Compound & Space group & Case & Theory & Remark & Result & expt. \\
\hline
Ti$_3$TaC$_3$ & #63 & - & SOGGA & - & E$_{form}$ -0.80 eV per atom & - \\
FeCo$_3$Ni$_3$ & #176 & - & MACE-MPA-0 (machine-learned potential) & - & B$_0$ 198 GPa & - \\
AuCu$_2$InSn$_4$ & #164 & - & r²SCAN-L & - & calculated E$_g$ 0.00 eV & - \\
MgGaAlS3Se & Cm & - & DFT (r2SCAN) & doubtful & direction-averaged hole mass m$_h$ (harmonic mean) 1.593 m_0 & - \\
CrSbBi & C2/m & on the lattice of MoSbBi & TM & - & calculated E$_g$ 0.00 eV & - \\
Mn$_2$SeTe & #59 & - & rSCAN & not the ground state; doubtful: it includes the strain energy of another functional's geometry & E$_{form}$ -0.64 eV per atom & - \\
TaMoReSe$_6$ & #8 & - & HLE17 & - & calculated direct band gap 0.905 eV & - \\
InAlTe2 & R-3m & - & optB88-vdW & - & volume 30.2 Å³/atom & - \\
MnNi$_6$Ga & #187 & - & MACE-MPA-0 (machine-learned potential) & - & volume 11.4 Å³/atom & - \\
TiRu$_5$Al$_4$ & #123 & at 5 GPa & MS-PBEl & - & volume 13.3 Å³/atom & - \\
Hf$_2$Te$_3$OCl$_4$ & #8 & - & r²SCAN+D3(BJ) & - & electron band mass 0.95 m_0 & - \\
bromoform (CHBr$_3$) & #173 & - & rVV10 & - & lowest Γ-point phonon frequency excluding acoustic modes (imaginary reported as negative) 36.20 1/cm & - \\
Ba3SrMg2Si4O14 & Cm & +3% uniaxial strain along [010] & DFT (r2SCAN) & - & calculated direct band gap 5.178 eV & - \\
V4O9 & Pnma & +1.5% uniaxial strain along [010] & DFT (PBEsol) & - & volume 11.2 Å³/atom & unstrained V4O9 (Pnma): volume 11.76 Å³/atom (diffraction) \\
Ga$_5$Al$_3$TeSe$_7$ & #156 & at 1.5 GPa & HSE06+D3 & - & calculated E$_g$ 1.06 eV & - \\
HgGa$_4$As$_4$S & #160 & +1.2% biaxial strain in the (10-10) plane & PET-OMat-S (machine-learned potential) & - & ΔE vs. the undeformed cell 2.570 meV per atom; average in-plane stress (tensile positive) 1.387 GPa & - \\